{"formula": "Hf5PtZn4", "sg": "P4/mmm, No. 123", "case": "Al incorporated on the Zn sublattice (next to 8 Hf, 1 Pt and 5 Zn), 1/16 substitution", "xc": "DFT-PBEsol", "D(E) averaged from about 0.4 eV below to about 0.4 eV above E_F [states/eV per atom]": 0.596}
{"formula": "AuCaLaPd", "sg": "F-43m, No. 216", "xc": "rMS-RPBEl", "D(E) averaged from about 0.2 eV below to about 0.2 eV above E_F [states/eV per atom]": 0.595, "average Fermi velocity [10⁵ m/s]": 5.851}
{"formula": "CdLi2O4Si", "sg": "Pmn21, No. 31", "case": "Sb incorporated on the Si sublattice, 1/4 substitution", "xc": "DFT-PBEsol", "remark": "doubtful: two programs disagree under PBEsol", "ΔE_sub [eV]": 6.16}
{"formula": "Al3CoNi3", "sg": "Imm2, No. 44", "case": "(100) surface plane, 6.6 Å slab", "xc": "rMS-RPBEl", "E_vac − E_F [eV]": 4.20}
{"formula": "PdSiTi", "sg": "Pnma, No. 62", "xc": "HISS+SOC", "calculated band gap E_g [eV]": 0.00}
{"formula": "rhombohedral double perovskite Ba2BiO6Ta", "case": "Cr incorporated on the Ta sublattice, 1/4 substitution", "xc": "r2SCAN+rVV10", "remark": "doubtful: the moment doesn't fit the electron count, so bands are partly filled on this k-mesh", "calculated widest band gap in the vicinity of the Fermi level [eV]": 1.099, "calculated E_gap (HOMO-LUMO) [eV]": 0.000, "experimental value": "Ba2BiO6Ta (R-3): band gap 3.2 eV (film, 40 nm, optical absorption)"}
{"formula": "Au4Ni3", "sg": "I4/mmm, No. 139", "case": "Ga incorporated on the Au sublattice (13-fold site), 1/20 substitution", "xc": "DFT (r2SCAN)", "ΔE_sub [eV]": -0.63}
{"formula": "La5YO9", "sg": "P31m", "case": "Sc substituting for La (7-fold site), 1 in 10", "xc": "DFT (r2SCAN)", "lattice parameter a [Å]": 6.692, "length of lattice vector c [Å]": 6.048, "average bond length at the dopant site (7 nearest neighbors) [Å]": 2.437, "relative variation of the volume per atom [%]": -2.152}
{"formula": "Bi2ClSScSe3", "sg": "Cm, No. 8", "xc": "DFT-PBEsol", "calculated density [g cm⁻³]": 6.562, "average nearest-neighbour interatomic distance [Å]": 2.737, "lattice parameter a [Å]": 12.48, "b-axis length [Å]": 3.917, "length of lattice vector c [Å]": 8.792, "lattice angle β of the conventional cell [degrees]": 115.4}
{"formula": "S2Sn", "sg": "I41/amd, No. 141", "case": "Fe incorporated on the Sn sublattice, 1/8 substitution", "xc": "DFT-PBEsol", "calculated widest band gap in the vicinity of the Fermi level [eV]": 0.355, "calculated E_gap (HOMO-LUMO) [eV]": 0.000, "experimental value": "undoped S2Sn (CdI2 type, berndtite, P-3m1): band gap 2.2 eV"}
{"formula": "HfSeTe", "sg": "Cm, No. 8", "xc": "r2SCAN+D3(BJ)", "average interlayer distance d [Å]": 6.568}
{"formula": "Ba5Ca", "sg": "P4/mmm", "case": "(101) surface, 13.7 Å film", "xc": "DFT-PBEsol", "specific surface energy [J m⁻²]": 0.42}
{"formula": "B4CeNi", "sg": "I4/mmm, No. 139", "case": "Nd incorporated on the Ce sublattice (21-fold site), 1/4 substitution", "xc": "hybrid DFT (HSE06)", "D(E) averaged from about 0.4 eV below to about 0.4 eV above E_F [states/eV per atom]": 0.178, "near-E_F spin polarization [%]": 22.09, "cell spin magnetic moment [μB]": 7.954, "maximum local spin moment [μB]": 3.024}
{"formula": "BrCl3Ge4O4Zn2", "sg": "P1, No. 1", "xc": "rev-vdW-DF2", "volume [Å³ per atom]": 18.0}
{"formula": "zinc blende GaP", "sg": "F-43m, No. 216", "case": "Cl incorporated on the P sublattice, 1/16 substitution", "xc": "hybrid DFT (HSE06)", "remark": "doubtful: it includes the strain energy of another functional's geometry", "ΔE_sub [eV]": 2.78}
{"formula": "Ca3Cu4Si2", "sg": "C2/m, No. 12", "case": "(010) surface plane, 8.0 Å slab", "xc": "DFT (r2SCAN)", "E_vac − E_F [eV]": 3.73}
{"formula": "AgF6Te", "sg": "P-31c, No. 163", "xc": "SOGGA", "D(E) averaged from about 0.4 eV below to about 0.4 eV above E_F [states/eV per atom]": 0.192}
{"formula": "RuPt4Cu2Al", "sg": "P4/mmm", "case": "neutral Cu vacancy (next to 8 Pt and 4 Ru), 32-atom cell", "xc": "r2SCAN+D3(BJ)", "D(E) averaged from about 0.4 eV below to about 0.4 eV above E_F [states/eV per atom]": 0.853}
{"formula": "Ag7Cu3", "sg": "P4/mmm, No. 123", "case": "(110) surface plane, 4.0 Å slab", "xc": "DFT (r2SCAN)", "specific surface energy [J m⁻²]": 1.14}
{"formula": "Mg5HgO6", "sg": "C2/m", "xc": "MACE-MPA-0+D3(BJ) (machine-learned potential)", "heat of formation [eV per atom]": -2.46}
{"formula": "Ge3N4", "sg": "I41/amd, No. 141", "case": "Bi incorporated on the Ge sublattice (4-fold site), 1/12 substitution", "xc": "hybrid DFT (HSE06)", "calculated E_gap (HOMO-LUMO) [eV]": 0.000}
{"formula": "δ′-NNb", "case": "Se incorporated on the N sublattice, 1/18 substitution", "xc": "DFT-PBEsol", "D(E) averaged from about 0.4 eV below to about 0.4 eV above E_F [states/eV per atom]": 0.241}
{"formula": "GaN2Y", "sg": "P3m1, No. 156", "case": "(11-20) surface plane, 5.3 Å slab", "xc": "vdW-DF", "electron affinity [eV]": 2.49}
{"formula": "SrPdIn3Ga", "sg": "Cm", "xc": "DFT-PBEsol", "incompressibility [GPa]": 60}
{"formula": "F2MnO8P2V", "sg": "P-1, No. 2", "xc": "HISS", "calculated widest band gap in the vicinity of the Fermi level [eV]": 2.862, "calculated E_gap (HOMO-LUMO) [eV]": 2.862, "maximum local spin moment [μB]": 3.515}
{"formula": "S3Sc2Y", "sg": "P-3m1, No. 164", "case": "neutral Y vacancy, supercell size: 24 atoms, reference: pure elements", "xc": "DFT (r2SCAN)", "remark": "doubtful", "ΔE_f [eV]": 0.93}
{"formula": "Ba3Nb2O9Sr", "sg": "P-3m1, No. 164", "xc": "DFT (r2SCAN)", "incompressibility [GPa]": 98}
{"formula": "In3NP2", "sg": "Cmc21, No. 36", "xc": "DFT (r2SCAN)", "lattice parameter a [Å]": 3.941, "b-axis length [Å]": 20.54, "length of lattice vector c [Å]": 6.493, "calculated density [g cm⁻³]": 5.313, "average nearest-neighbour interatomic distance [Å]": 2.306, "minimum atomic pair distance r_min [Å]": 2.175}
{"formula": "Se5SiY5", "sg": "C2/m, No. 12", "xc": "SevenNet-l3i5 (machine-learned potential)", "incompressibility [GPa]": 61}
{"formula": "B2Ir2Y", "sg": "Fddd, No. 70", "case": "(010) surface plane, 4.6 Å slab", "xc": "DFT (LDA)", "E_vac − E_F [eV]": 4.45}
{"formula": "Ir2P2Y", "sg": "P4/nmm, No. 129", "case": "(100) surface plane, 6.1 Å slab", "xc": "DFT (r2SCAN)", "average nearest-neighbour interatomic distance [Å]": 2.458, "slab thickness between the outermost nuclei [Å]": 4.550, "minimum atomic pair distance r_min [Å]": 2.285}
{"formula": "CoGe2La", "sg": "Cmcm, No. 63", "case": "(001) surface plane, 6.3 Å slab", "xc": "HISS", "remark": "doubtful: the k-mesh, or the interpolation on it, may be too coarse", "E_vac − E_F [eV]": 3.94}